Simulation summary

Within r2SCAN+rVV10, CuIn$_3$P$_2$Te$_2$ [P$\bar{4}$m2] is found to have a bulk elastic modulus of 61 GPa.
BaCrTeO$_6$ [C2] was studied in r²SCAN, where its bulk elastic modulus equals 99 GPa.
AgCdInS$_3$ [Cm] was studied in r2SCAN+rVV10, where its bulk elastic modulus equals 62 GPa.
Ti$_4$GeC$_3$ MAX phase was studied in r²SCAN, where its bulk elastic modulus equals 201 GPa.
Within r²SCAN, Ac$_2$Ag$_5$Zn$_5$ [Pmmm] is found to have a bulk elastic modulus of 78 GPa.
Ag$_2$CuGeO$_4$ [C2/m] was studied in r2SCAN+U, where its bulk elastic modulus equals 134 GPa.
Within r2SCAN+rVV10, arsenic(III) telluride [P2$_1$/c] is found to have a bulk elastic modulus of 20 GPa. In experiments on As2Te3 (C2/m), the bulk modulus is 24 GPa (powder, high-pressure X-ray diffraction).
Within r2SCAN+rVV10, CsAsTe2 [P21/c] is found to have a bulk elastic modulus of 17 GPa.
SrCu$_2$GeSe$_4$ [Ama2] was studied in r2SCAN+rVV10, where its bulk elastic modulus equals 50 GPa.
Zn2AsN3 [Cmc21] was studied in r²SCAN, where its bulk elastic modulus equals 170 GPa.
Y$_2$Rh$_3$Ga$_9$ [Cmcm] was studied in r²SCAN, where its bulk elastic modulus equals 128 GPa.
Within r²SCAN, NdMgHg [P$\bar{6}$2m] is found to have a bulk elastic modulus of 58 GPa.
MgCoNi [Amm2] was studied in r²SCAN, where its bulk elastic modulus equals 128 GPa.
La2SnS5 [Pbam] was studied in r2SCAN+rVV10, where its bulk elastic modulus equals 82 GPa.
Within r²SCAN, La4Bi3Te [I4/mmm] is found to have a bulk elastic modulus of 53 GPa.
Within r2SCAN+rVV10, chalcopyrite BeSiAs2 [I-42d] is found to have a bulk elastic modulus of 86 GPa.
Within r2SCAN+rVV10, CoIn4 [P4/mmm] is found to have a bulk elastic modulus of 63 GPa.
Sr$_2$Sc$_2$Sn$_2$O [I4/mmm] was studied in r²SCAN, where its bulk elastic modulus equals 56 GPa.
Within r2SCAN+rVV10, orthorhombic calcium titanium oxide is found to have a bulk elastic modulus of 195 GPa. In the lab, it shows a bulk modulus of 177 GPa (perovskite, adiabatic aggregate value).
Within r²SCAN, HfSnO$_4$ [P2/c] is found to have a bulk elastic modulus of 198 GPa.
Within r2SCAN+U, BiMnAlO$_5$ [Pbam] is found to have a bulk elastic modulus of 186 GPa.
Within r²SCAN, ordered Hf$_{1.5}$Zr$_{0.5}$N [Pm] is found to have a bulk elastic modulus of 194 GPa.
Within r²SCAN, HfNi$_2$B$_2$ [C2/c] is found to have a bulk elastic modulus of 236 GPa.
Within r²SCAN, Au$_8$GeS$_6$ [Pna2$_1$] is found to have a bulk elastic modulus of 31 GPa.